First-principles data

PET-OMat-S (machine-learned potential) run on CoSnO3 (R-3, no. 148) finished: mean atomic volume = 12 Å³/atom
r2SCAN+D3(BJ) run on NbS3-I (P-1, no. 2) finished: a = 4.979 Å, b-axis lattice constant = 6.742 Å, lattice constant c = 9.133 Å, density ρ = 4.128 g/cm3, mean nearest-neighbour distance = 2.244 Å [experiment: a = 4.963, b = 6.73, c = 9.144 Å (single crystal, single-crystal X-ray diffraction, on the paper's own axes), density = 4.143 g/cm³ (distorted ZrSe3 type)]
SevenNet-l3i5 (machine-learned potential) run on CaLaAg (I4mm, no. 107) (remark: without LO-TO splitting) finished: highest phonon wavenumber at q = 0 (without LO–TO splitting) = 141 cm-1
DFT (PBEsol) run on B6NSb5 (Pmm2, no. 25) finished: calculated Eg = 0.0 eV